Computed values

ordered Sn0.25Ge0.5Si0.25 (001) surface [I-42d] | PBEsol | E_surf: 0.9 J m⁻²
stannite-type copper cadmium tin sulfide | DD-r²SCANH with spin-orbit coupling | lowest direct band-to-band transition energy minus band gap in DD-r2SCANH: 0.00 eV
Ni5SiZn2 [Cmmm] | r2SCAN | E_f: -0.3 eV/atom
B36Sc8Ti9W (01-12) surface [R-3m] | PBEsol | E_surf: 3.1 J m⁻²
In9Ni2Rb (20-21) surface [P6/mmm] | RPBE (remark: relaxed again to a volume 12% larger than its try's) | energy of hydrogen adsorption with the revised Perdew–Burke–Ernzerhof (RPBE) functional: 0.00 eV
BeHg3Te4 [P-43m] | G0W0 with spin-orbit coupling | theoretical VBM–CBM gap: 0.7 eV
KCaF3 [Pm-3m] | r2SCAN | ρ_calc: 2.62 g/cm³ | E_compound − E_competing phases: 30 meV per atom | E_coh: 4.80 eV/atom [measured: KCaF3 (Pnma): density = 2.67 g/cm³ (single crystal, laser host, lightly Yb-doped)]
Ca2Pd3Cu [R-3m], (02-21) surface | r2SCAN | E_surf: 1.2 J m⁻²
MgBeTe2 [I-42d], Ti on Mg's site | the study of a defect in HSE06 (with r²SCAN+rVV10's lattice and size correction) | donor level below the CBM (HSE06): 2.04 eV | HSE06 trap depth of the deepest defect level, relative to the nearest band edge: 0.81 eV
Ruddlesden-Popper O4Sr2Zr [I4/mmm] | HSE06 | theoretical smallest direct gap: 4.95 eV
Ru2SiW (101) surface [I4/mmm] | r2SCAN | E_surf: 1.4 J m⁻²
mullite-type Bi2Ga4O9 | r²SCAN+rVV10 | crystal elongation from the Wulff construction: 1.11 | flatness of the equilibrium crystal habit: 1.06 | percentage of total facet area from the dominant form in the equilibrium morphology: 25 % | Wulff-shape surface energy Σγ_hkl A_hkl/ΣA_hkl: 1.15 J m⁻² | formation energy of a 5 nm nanoparticle: -1.776 eV/atom | sphericity Ψ of the equilibrium particle shape: 0.92
O48Pb15ReTi16 [Cm] | r2SCAN | volume per atom: 13 Å3/atom
Sc2Si2O7 [P-1] | r2SCAN | magnetic moment: 0.0 μB per atom
In2Te6Zn3 (11-20) surface [R3] | r²SCAN+rVV10 | E_surf: 0.5 J m⁻²
rock-salt YAs [Fm-3m], (100) surface | r2SCAN | ΔE_ads of undissociated H2 at the r²SCAN level: -0.13 eV
Al2Hf6Ni [P-62m] | r2SCAN | crystal elongation from the Wulff construction: 1 | flatness of the equilibrium crystal habit: 1 | percentage of total facet area from the dominant form in the equilibrium morphology: 45 % | Wulff-shape surface energy Σγ_hkl A_hkl/ΣA_hkl: 2.05 J m⁻² | formation energy of a 5 nm nanoparticle: -0.057 eV/atom | sphericity Ψ of the equilibrium particle shape: 0.96
Bi2MgS4 (110) surface [Fd-3m] | r²SCAN+rVV10 | E_surf: 0.5 J m⁻²
AgGaSe3Zn (100) surface [Cm] | r²SCAN+rVV10 (remark: may be polar) | E_surf: 0.6 J m⁻²
zabuyelite (Li2CO3) [C2/c] | r²SCAN+rVV10 | E_f: -2.1 eV/atom [measured: formation enthalpy = -1200 kJ/mol (thermochemical compilation)]
Al2GeTe [P-4m2] | r2SCAN | ρ_calc: 3.95 g/cm³ | E_compound − E_competing phases: 7 meV per atom | E_coh: 3.60 eV/atom
LuNaTe2 [R-3m] | the study of doping limits (r²SCAN+rVV10, against HSE06's band edges) | n-type doping limit below the conduction band minimum: -0.51 eV | E_pin(p-type) − E_VBM: -0.26 eV | max(n-type doping limit below CBM, p-type doping limit above VBM): -0.26 eV
Ag8Al3 [C2/m] | r2SCAN | E_f: 0.0 eV/atom
GaV3O8 [P21/m] | HSE06 | maximum local magnetic moment: 0.72 Bohr magnetons | saturation magnetic polarisation J_s: 0.00 T | energy by which FM order is favored over the best competing order: -9 meV per magnetic atom
cadmium silicon phosphide chalcopyrite | derived from a search for surface states (r²SCAN) (remark: may differ on a face or cut of like energy) | surface-to-bulk band gap ratio (semilocal DFT): 78 %
Y4SbTe3 [Cmmm] | r2SCAN | volume per atom: 30 Å3/atom
AgBi2Ca (001) surface [P4/nmm] | r²SCAN+rVV10 | E_surf: 0.6 J m⁻²
F5GeLi [C2/c] | r2SCAN | magnetic moment: 0.0 μB per atom
IrLa5Se4 (130) surface [I4/m] | r2SCAN | work function φ: 2.6 eV
S3SbSc4 (20-21) surface [P63/mmc] | r2SCAN | E_surf: 1.0 J m⁻²
ordered Mg0.5Zn0.5Te [P-4m2] | r²SCAN+rVV10 | ρ_calc: 4.66 g/cm³ | E_compound − E_competing phases: 21 meV per atom | E_coh: 2.89 eV/atom
N16Ti7VZn8 [P1] | r²SCANh (remark: the magnetic order is undecided) | maximum local magnetic moment: 0.73 Bohr magnetons | saturation magnetic polarisation J_s: 0.03 T | energy by which FM order is favored over the best competing order: 0.0 meV per magnetic atom